With DFT (PBE), we obtain for strontium iron niobate (Sr$_2$FeNbO$_6$) (P4/mmm) (remark: not the ground state) a crystal density of 5.461 g/cm³, an avg. NN distance r$_{NN}$ of 2.117 angstrom, an a-axis lattice constant of 3.966 angstrom, a lattice constant c of 8.119 angstrom and a mean distance between the iron site and the 6 closest atoms of 2.019 angstrom.

Calculations on dicobalt boride (Co$_2$B) (I4/mcm) with DFT-LDA yield a crystal density of 8.721 g/cm³, an avg. NN distance r$_{NN}$ of 2.082 angstrom, an a-axis lattice constant of 4.872 angstrom, a lattice constant c of 4.129 angstrom and a mean distance between the cobalt site and the 15 closest atoms of 2.410 angstrom. Measurements on it find a density of 8100 kg/m³ and a = 5.006 Å (295 K, powder XRD).

Calculations on Te$_3$MoO$_{12}$ (P4/mmm) with DFT (PBEsol) yield a crystal density of 5.146 g/cm³, an avg. NN distance r$_{NN}$ of 1.888 angstrom, an a-axis lattice constant of 5.349 angstrom, a lattice constant c of 7.564 angstrom and a mean distance between the tellurium site and the 5 closest atoms of 1.893 angstrom.

With DFT (r2SCAN), we obtain for Ge$_2$Sc$_2$STe$_4$ (Cm) a crystal density of 5.064 g/cm³, an avg. NN distance r$_{NN}$ of 2.679 angstrom, an a-axis lattice constant of 13.11 angstrom, a cell length b of 5.839 angstrom, a lattice constant c of 9.343 angstrom and a lattice angle β of the conventional cell of 134.5 °.